DFT results

We ran HSE06 on PbSnSe₂ [#31] and found that its computed smallest direct gap is 1.34 eV.

We ran perturbation theory (r²SCAN) on RbKPtTe₂ [#44] (temperature: 300, bands: hse06, carriers: holes, doping: 19) and found that its clamped-ion permittivity ε∞ used for AMSET transport calculations is 6.3.

When MgHfF₆ [#148] is calculated with r²SCAN, the density ρ is 4.35 g/cm³, the E_hull (compound itself excluded from the hull) is -10 meV atom⁻¹ and the atomisation energy per atom is 5.66 eV per atom.

We ran Boltzmann equation in PET-MAD, on a structure that the potential relaxed and DFT didn't on CaSn(BO3)2 [R-3] (temperature: 300) and found that its coherence (tunnelling) conductivity normalised to total κL at 300 K (BTE, MLIP force constants) is 3 %, its four-phonon scattering rate normalized to the total rate for heat-carrying phonons at 300 K (BTE with MLP force constants) is 5 % and its phonon mean free path at 50% cumulative lattice thermal conductivity at 300 K (BTE, machine-learning potential) is 47.6 nm.

We ran r²SCAN on MgZrS₂ [#194] (remark: without LO-TO splitting) and found that its top zone-centre optical mode is 421 cm^-1.

When Nb₂In₇C [#160] is calculated with r²SCAN, the solar absorptance αs (flat surface) is 23 %, the localised surface plasmon Q factor (−ε1/ε2) for 633 nm light is 0.65, the reflectivity at 633 nm is 74 %, the T_vis (daylight, 10 nm thick film) is 12 %, the 633 nm reflectivity contrast between light polarizations is 3 points and the avg. imaginary dielectric constant from band-to-band transitions (800–2500 nm) is 82.7.

When chalcopyrite LiInTe₂ is calculated with r²SCAN+rVV10, the largest principal effective mass of holes is 0.74 mₑ, the splitting between the top two valence bands at the VBM is 0.09 eV, the minimum interband spacing to the next-higher band over near-edge electron states is 0.59 eV, the minimum VB1–VB2 splitting over states near the VBM is 0.01 eV, the splitting between the spin-up and spin-down conduction band minima is 0.00 eV and the absolute VBM offset between spin channels is 0.00 eV.

We ran r²SCAN on rock-salt LiH and found that its atomic volume is 8.0 Å^3/atom. Experimentally, it has a volume of 8.45 Å³/atom (diffraction).

We ran r²SCAN on Lu₃NiGa₃Ge₂ [#189] and found that its spin polarization of the current (negative for minority spin) is 0.0 %.

When BaPtP [P-6m2] is calculated with optB86b-vdW, the atomic volume is 24.0 Å^3/atom.

When Bi₄Cd₂O₇I₂ [#4] is calculated with r²SCAN, the electronic dielectric constant is 5.34.

When LiSn [#199] is calculated with r²SCAN, the logarithmic average phonon frequency ω_log in r2SCAN is 10.6 meV, the London magnetic penetration depth of the defect-free crystal from r2SCAN is 53 nm, the clean-limit coherence length (r2SCAN) is 287 nm, the spread of SC gap Δ(k) over the FS, r2SCAN is 41 % and the r2SCAN-calculated λ × mean-squared phonon energy is 153 meV².

When Ca2Si [P-3m1] is calculated with HSE06+D3, the E_f is -0.22 eV per atom. As measured, Ca2Si (Pnma) has a formation enthalpy of -168 kJ/mol (powder, 298 K, Knudsen effusion mass spectrometry and microbalance).

When AuCN [#160] is calculated with HSE06, the computed smallest direct gap is 4.34 eV and the computed Eg^SOC is 3.80 eV.

When CsInSCl₂ [#62] is calculated with an optimally tuned hybrid (PBE-based), the optimally tuned short-range exact-exchange fraction is 31.1 % and the quadratic spread of the Wannier function used to tune the functional is 2.19 Å².

When LiAg3 [I4/mmm] is calculated with PBEsol, the resistivity ρ at 300 K is 3.4 μΩ·cm.

We ran r²SCAN+rVV10 on InZrCl4F [C2/m] and found that its E_f is -2.18 eV per atom.

We ran r²SCAN+rVV10 on Sr₂GaNbO₆ [#166] and found that its m*_DOS,e is 0.86 mₑ, its minimum directional electron effective mass is 0.76 mₑ, its m*e along the heaviest axis is 1.55 mₑ, its interband spacing to the next-higher band at the electron band edge is 0.19 eV, its m*_DOS,h is 3.07 mₑ and its minimum eigenvalue of the hole effective-mass tensor is 1.49 mₑ.

When ZrTi₂O₃ [#189] is calculated with r²SCAN, the density ρ is 5.92 g/cm³, the atomisation energy per atom is 6.72 eV per atom and the electronic density of states at the Fermi level N(EF) is 0.071 per eV per atom.

We ran r²SCAN on rock-salt ZrP and found that its logarithmic average phonon frequency ω_log in r2SCAN is 16.6 meV, its London magnetic penetration depth of the defect-free crystal from r2SCAN is 39 nm, its clean-limit coherence length (r2SCAN) is 108 nm, its spread of SC gap Δ(k) over the FS, r2SCAN is 62 % and its r2SCAN-calculated λ × mean-squared phonon energy is 333 meV².

We ran PET-MAD, anharmonic (SCPH), on a structure that the potential relaxed and DFT didn't on RaPb₂F₆ [#71] (temperature: 300) and found that its static ω_min in the supercell (SCPH, ML potential, T = 300 K) is 17 cm^-1, its static frequency of the softest cell-doubling mode at 300 K (SCPH, machine-learned potential) is 28 cm^-1, its degree of anharmonicity σ at 300 K from SCPH with a machine-learning potential is 0.46, its MLIP-based SCPH lattice vibrational free energy at 300 K is -37.8 meV atom⁻¹ and its temperature above which the structure is dynamically stable by SCPH with a machine-learning interatomic potential is 0.0 K.

When Rb2(NO2)Br [Cm] is calculated with r²SCAN+rVV10, the magnetization M is 0.00 μ_B/atom.

We ran phonons alone in PBEsol, at 300 K on B1 ScS and found that its electron mean free path at 300 K is 3.4 nm.

We ran Boltzmann equation in r²SCAN on delafossite CuInO₂ [#166] (temperature: 300) and found that its κl,avg at T = 300 K (r²SCAN) is 29.8 W m-1 K-1.

When AlS [#194] is calculated with DD-RSH-CAM, the computed Eg is 2.64 eV.

We ran r²SCAN on SrZn [#194] and found that its solar absorptance αs (flat surface) is 45 %, its localised surface plasmon Q factor (−ε1/ε2) for 555 nm light is 0.00, its reflectivity at 555 nm is 51 %, its T_vis (daylight, 10 nm thick film) is 39 %, its 555 nm reflectivity contrast between light polarizations is 34 points and its ωp,mid/ωp,max (principal values) is 0.37.

When AcC₂ [#139] is calculated with anisotropic Eliashberg theory in PBEsol, the anisotropic Eliashberg Tc is 0.9 K.

We ran r²SCAN on BaAuSnBi [#63] and found that its atomic volume is 31.2 Å^3/atom.

When tetragonal BaNi₂P₄ is calculated with r²SCAN, the E_f is -0.76 eV per atom.

We ran r²SCAN+rVV10 on PrPt₆B₂ [#191] and found that its max. eigenvalue of the ωp tensor is 5.70 eV and its plasma frequency anisotropy (ωp,max − ωp,min) is 0.60 eV.

When K₂Te [#189] is calculated with r²SCAN+rVV10, the density ρ is 2.86 g/cm³ and the atomisation energy per atom is 2.65 eV per atom. In experiments on K2Te (Fm-3m), the cohesive energy is 2.52 eV per atom (heats of formation). In experiments on K2Te (fluorite, Fm-3m), the density is 2.51 g/cm³ (X-ray).

We ran r²SCAN+rVV10 on SbSCl [#62] and found that its E_f is -0.69 eV per atom.